| Crystal | Symmetry | System | measured | Functional | Remark | Result |
|---|---|---|---|---|---|---|
| CaCoF4 | Cmmm | - | - | PBEsol | - | min. optical phonon freq. at Γ (imag. as negative) 39.34 1/cm |
| monoclinic LiInBr₂I₂ | P2/m, #10 | - | - | HSE06@PBE | - | calculated minimum direct energy gap 2.558 eV |
| Ga2AlAs3 | P3m1 | +2.4% biaxial strain in the (0001) plane | - | GFN1-xTB (tight binding) | - | cell volume per atom 24.1 A^3/atom |
| tetragonal ordered CuIn₀.₅Al₀.₅Se₂ | I4̄, #82 | - | - | SevenNet-l3i5+D3(BJ) (machine-learned potential) | - | enthalpy of formation -0.48 eV per atom |
| MgSiO3 | C2/m | - | MgSiO3 (perovskite, Pnma): bulk modulus = 260 GPa (isothermal, pressure derivative assumed 4.0, static compression) | MACE-MPA-0 (machine-learned potential) | - | bulk modulus B 170 GPa |
| paraelectric LiNbO₃ | - | - | LiNbO3 (R3c): formation enthalpy = -1338 kJ/mol, or -2.774 eV/atom | LDA | doubtful: it includes the strain energy of another functional's geometry | enthalpy of formation -2.89 eV per atom |
| Bi₂S₃ | - | two-dimensional structure, +2% in-plane biaxial strain | - | WC | - | m_e* 0.15 m0 |
| tetragonal Pb₃SnTe₄ | P4/mmm, #123 | - | - | GFN1-xTB (tight binding) | - | cell volume per atom 28.9 A^3/atom |
| Al2GaP2As | P3m1 | - | - | PBEsol | - | unit cell dimension a 3.911 Å; c-axis lattice parameter 9.575 Å; mass per unit volume 3.410 g/cm3; mean distance to the closest neighbouring atom 2.378 Å |
| α-GeTe | - | -1.6% biaxial strain parallel to (112̄0) | unstrained GeTe (Fm-3m): volume = 26.81 Å³/atom (diffraction) | PET-OMat-S (machine-learned potential) | - | cell volume per atom 27.7 A^3/atom |
| rhombohedral ordered CdSe₀.₅Te₀.₅ | R3m, #160 | (0001) biaxial strain, ε_∥ = +2%, ε_⊥ = 0 | - | Stillinger-Weber (force field) | - | min. optical phonon freq. at Γ (imag. as negative) 61.88 1/cm |
| monoclinic CaScBiTe₂Se₂ | P2/m, #10 | - | - | PBEsol | - | cell volume per atom 29.2 A^3/atom |
| cubic PbSi | F4̄3m, #216 | - | - | MS2 | doubtful | electronic density of states near the Fermi level (within about 0.2 eV) 0.056 states/eV per atom |
| orthorhombic ordered In₀.₈₇₅Al₀.₁₂₅As | Pmm2, #25 | - | - | PET-OMAD-S (machine-learned potential) | - | enthalpy of formation -0.22 eV per atom |
| cubic ordered In₀.₅Al₀.₅Sb | F4̄3m, #216 | - | - | PBEsol | - | unit cell dimension a 12.68 Å; mass per unit volume 5.019 g/cm3; mean distance to the closest neighbouring atom 2.715 Å |
| orthorhombic SnHgSeTe | Pmn2₁, #31 | - | - | rev-vdW-DF2 | - | cell volume per atom 29.5 A^3/atom |